{"compound": "Mn5B2", "space_group": "C2/c", "method": "SevenNet-l3i5 (machine-learned potential)", "volume [Å^3/atom]": 9.4}
{"compound": "LaZnGeI", "space_group": "R-3m", "system": "(0001) biaxial strain, ε = +2.4%", "method": "HSE06+D3", "volume [Å^3/atom]": 30.5}
{"compound": "tetragonal rutile tin dioxide", "system": "(100) biaxial strain, ε = +3%", "method": "AM05", "volume [Å^3/atom]": 12.5, "experiment": "unstrained SnO2 (P42/mnm): volume = 11.92 Å³/atom (diffraction)"}
{"compound": "In3GaSb4", "space_group": "I-42m", "system": "-1% uniaxial strain along [110]", "method": "PBEsol", "volume [Å^3/atom]": 32.9}
{"compound": "MnAu5", "space_group": "Cmmm", "method": "MACE-MPA-0 (machine-learned potential)", "volume [Å^3/atom]": 17.7}
{"compound": "MgRu2CoC", "space_group": "P4/mmm", "method": "PBEsol", "volume [Å^3/atom]": 12.0}
{"compound": "C28H16N2", "space_group": "C2/c", "system": "at 3 GPa", "method": "HSE06+D3", "volume [Å^3/atom]": 8.8, "experiment": "C28H16N2 (C2/c) at ambient pressure: volume = 10.38 Å³/atom (190 K, diffraction)"}
{"compound": "Fe6Ga2N", "space_group": "Fm-3m", "method": "HSE06", "remark": "doubtful", "volume [Å^3/atom]": 12.5}
{"compound": "KBa2O6I", "space_group": "R-3", "system": "-0.8% uniaxial strain along [11-20]", "method": "HSE06", "volume [Å^3/atom]": 16.4}
{"compound": "In2ScB2N5", "space_group": "R3m", "method": "PET-OMat-S (machine-learned potential)", "volume [Å^3/atom]": 11.6}
{"compound": "InGaAl4P2As4", "space_group": "C2/m", "method": "PBEsol", "volume [Å^3/atom]": 18.2}
{"compound": "GeSi8C", "space_group": "R3m", "method": "SevenNet-l3i5 (machine-learned potential)", "volume [Å^3/atom]": 18.7}
{"compound": "Co2RhAl4", "space_group": "R-3m", "method": "PBEsol", "volume [Å^3/atom]": 13.2}
{"compound": "Pb2YNbO6", "space_group": "C2/m", "method": "r2SCAN", "volume [Å^3/atom]": 14.4}
{"compound": "GePbC2", "space_group": "P3m1", "system": "at 1 gigapascals", "method": "LDA", "volume [Å^3/atom]": 14.8}
{"compound": "Mo3CAs", "space_group": "Cmcm", "system": "+1.5% biaxial strain in the (001) plane", "method": "r2SCAN+SOC", "volume [Å^3/atom]": 13.9}
{"compound": "tungsten trioxide", "space_group": "P6/mmm", "method": "SCAN+rVV10", "volume [Å^3/atom]": 10.6, "experiment": "WO3 (P21/c): volume = 13.22 Å³/atom (diffraction)"}
{"compound": "TlCuO", "space_group": "P21/m", "method": "PBEsol", "volume [Å^3/atom]": 18.3}
{"compound": "C7H5Br2NO2", "space_group": "P-1", "system": "at 3 gigapascals", "method": "MACE-MPA-0+D3(BJ) (machine-learned potential)", "volume [Å^3/atom]": 11.1, "experiment": "C7H5Br2NO2 (P-1) at ambient pressure: volume = 12.35 Å³/atom (293 K, diffraction)"}
{"compound": "Zn2Al2N2SO", "space_group": "Pm", "method": "SevenNet-l3i5 (machine-learned potential)", "volume [Å^3/atom]": 13.3}
{"compound": "Rb4AuI2Cl", "space_group": "P2/m", "method": "r2SCAN", "volume [Å^3/atom]": 44.6}
{"compound": "K2HgSiTe4", "space_group": "I-42m", "method": "r2SCAN", "volume [Å^3/atom]": 33.8}
{"compound": "C3H5NTe2", "space_group": "P-1", "system": "at 4 gigapascals", "method": "rVV10", "volume [Å^3/atom]": 12.3}
{"compound": "MgAg2SiSSe3", "space_group": "Cm", "method": "HSE06", "volume [Å^3/atom]": 24.4}
{"compound": "C6Cl2N2S4", "space_group": "P2_1/c", "system": "(001) biaxial strain, ε = +1.2%", "method": "PET-OMat-S+D3(BJ) (machine-learned potential)", "remark": "doubtful: it relaxed to a cell whose proportions differ from the given one's by over 8%", "volume [Å^3/atom]": 16.9, "experiment": "unstrained C6Cl2N2S4 (P21/c): volume = 16.90 Å³/atom (293 K, diffraction)"}
{"compound": "Cu3AsS4", "space_group": "Pm", "method": "PBEsol", "volume [Å^3/atom]": 18.0, "experiment": "Cu3AsS4 (Pmn21): volume = 18.37 Å³/atom (diffraction)"}
{"compound": "La2GaNiO6", "space_group": "R-3", "method": "PBEsol", "volume [Å^3/atom]": 11.4}
{"compound": "CuH", "space_group": "P63mc", "system": "+2.4% biaxial strain in the (0001) plane", "method": "PBEsol", "volume [Å^3/atom]": 7.9, "experiment": "unstrained CuH (P63mc): volume = 8.36 Å³/atom (diffraction)"}
{"compound": "ordered W0.5Mo0.5", "space_group": "Cmm2", "method": "EAM (force field)", "volume [Å^3/atom]": 15.8}
{"compound": "NbZrInC", "space_group": "P-3m1", "method": "PBEsol", "volume [Å^3/atom]": 16.6}
{"compound": "Nb5Te2", "space_group": "I4/mmm", "method": "r2SCAN+D3(BJ)", "volume [Å^3/atom]": 20.8}
{"compound": "TiAuAl", "space_group": "P63/mmc", "system": "-0.75% biaxial strain in the (10-10) plane", "method": "PET-OMat-S (machine-learned potential)", "volume [Å^3/atom]": 16.3}